At the EAM (force field) level, Co4Pt3 (I4/mmm) shows an average volume per atom of 13 A^3/atom. At the r2SCAN level, V4GaGe(110) (P4/mmm) (8.9 Å thick film) shows a vacuum work function of 4.5 eV. At the PBEsol level, the (010) surface of Li2TeS3 (P21/c) (11.3 Å film) shows a specific surface energy of 1.0 J m⁻². At the r2SCAN+rVV10 level, the Ti_Mn defect (site 2 of 2) in CrMn3S6 (R-3) (1 of 9 replaced) (remark: doubtful: it includes the strain energy of another functional's geometry) shows a substitution energy of -2.0 eV. According to PBEsol, the Ge_Ir⁰ defect in TiMnIrGe (F-43m) (32-atom supercell, elemental reference states) has a defect formation energy of 2.9 eV. According to HSE06, a (010) film of AgAuCuSn (about 9 Å thick (on the ordered crystal's own axes), with Pd for the outermost Ag) has a computed E_g of 0.0 eV. According to HSE06, Na3BaCa2Sb2Bi (Amm2) has a conduction-band effective mass of 0.40 m_0. At the vdW-DF3-opt1 level, the Sb_i⁰ defect in Ba6RhSb2 (P31m) (27-atom supercell, elemental reference states) (remark: doubtful: it includes the strain energy of another functional's geometry) shows a defect formation energy of -2.0 eV. According to PET-OMat-S (machine-learned potential), Pd2Sn (Pnma) has a formation energy of -0.5 eV per atom. At the r2SCAN level, SrTcO3(100) (C2/m) (6.1 Å thick film) shows a CBM depth below vacuum of 2.5 eV. At the BLYP level, WNi2Si3 (Pmc2_1) shows an average volume per atom of 14 A^3/atom. At the r2SCAN level, SrMg2Ag (Cmcm) shows a computed E_g of 0.0 eV. At the HSE06+D3(BJ) level, a two-dimensional crystal of AsP (P2_1/m) (1L) shows a computed E_g of 2.2 eV. Measurements on bulk AsP (alloy, Cmce) find a band gap of 0.23 eV (FTIR absorption). At the PBEsol level, ordered ZnSn0.75Si0.25P2 (C2) shows a formation energy of -0.2 eV per atom. At the r2SCAN level, Na2UF6 (P-3) shows a computed largest energy gap near the Fermi level of 3.683 eV and a computed energy separation between the highest filled and lowest empty states of 1.098 eV. According to r2SCAN, Hg substituting for B (site 3 of 3) in BeB2C2 (Pmmn) (1 in 16) (remark: doubtful: the moment doesn't fit the electron count, so bands are partly filled on this k-mesh) has a total magnetic moment per cell of 1.237 Bohr magnetons and a maximum local spin moment of 0.178 Bohr magnetons.